hexagonal Ta₂VN₃ [P6̄2m, no. 189] by MACE-MPA-0 (machine-learned potential) => volume 10.7 A^3/atom
TiMo [Cmmm], +3% uniaxial strain along [001] by DFT-LDA => volume 15.1 A^3/atom
CsCl-type CsAu [Pm-3m], at 8 GPa by PET-OMAD-S+D3(BJ) (machine-learned potential) => volume 26.0 A^3/atom; vs observed: CsAu (Pm-3m) at ambient pressure: volume = 38.71 Å³/atom (diffraction)
hexagonal PtS₂ [P6₃mc, no. 186] by DFT-LDA => volume 18.0 A^3/atom; vs observed: PtS2 (P-3m1): volume = 18.26 Å³/atom (diffraction)
rhombohedral ordered Sn₀.₁Si₀.₄Ge₀.₅ [R3m, no. 160] by GFN1-xTB (tight binding) => volume 24.0 A^3/atom
rhombohedral KS₃I [R3m, no. 160] by GGA-PBEsol => volume 28.9 A^3/atom
tetragonal Ag₂Se [I4/mmm, no. 139] by SevenNet-0 (machine-learned potential) (remark: doubtful) => volume 22.5 A^3/atom; vs observed: Ag2Se (P212121): volume = 19.86 Å³/atom (290 K, diffraction)
rhombohedral YGa₃O₆ [R3, no. 146] by r2SCAN+D3(BJ)-ATM => volume 10.6 A^3/atom
cubic Zn₃P₂ [Ia3̄, no. 206], under an applied pressure of 5 GPa by PET-OMAD-S (machine-learned potential) => volume 16.9 A^3/atom; vs observed: Zn3P2 (P42/nmc) at ambient pressure: volume = 18.59 Å³/atom (diffraction)
vacancy-ordered double perovskite Cs₂SnI₆ by MACE-MPA-0 (machine-learned potential) => volume 48.2 A^3/atom; vs observed: volume = 43.67 Å³/atom (293 K, diffraction)
w-BN [P63mc], +2% uniaxial strain along [0001] by GGA-PBEsol => volume 6.0 A^3/atom; vs observed: unstrained BN (F-43m): volume = 5.91 Å³/atom (diffraction)
InGaN2 [P-6m2] by SCAN => volume 13.1 A^3/atom
β-tridymite SiO₂ [P6₃/mmc, no. 194] by rigid-ion Morse (force field) => volume 17.0 A^3/atom; vs observed: volume = 15.23 Å³/atom (diffraction)
rhombohedral ordered AlP₀.₅As₀.₅ [R3m, no. 160] by r2SCAN+D3(BJ) => volume 21.5 A^3/atom
trigonal ordered WS₀.₇₅Se₁.₂₅ [P3m1, no. 156], P3m1-ordered, unlike-pair fraction 10% by PBE+D3(BJ) => volume 18.9 A^3/atom
orthorhombic HfSnO₄ [Cmmm, no. 65], biaxially strained by -0.8% in the (100) plane by AM05 => volume 12.4 A^3/atom